Computed values

| Crystal | Symmetry | Theory | Average volume per atom [Å³/atom] | measured |
|---|---|---|---|---|
| Mo2Co3Si Laves phase | - | DFT (PBEsol) | 11.7 | - |
| Ta2PtC | P63/mmc | r2SCAN meta-GGA | 14.2 | - |
| Bi3GeVMoO12 | No. 9 | r2SCAN meta-GGA | 13.1 | - |
| Fe6Ge2P | No. 189 | r2SCAN meta-GGA | 12.0 | - |
| LiB | No. 166 | r²SCAN+D4 | 10.9 | - |
| MgTiTeO6 | No. 149 | r2SCAN meta-GGA | 11.1 | - |
| 1T-NbTe2 | - | r²SCAN+D4 | 27.6 | NbTe2 (C2/m): volume = 26.20 Å³/atom (diffraction) |
| AlVO3 | No. 148 | HSE06 hybrid DFT | 9.3 | - |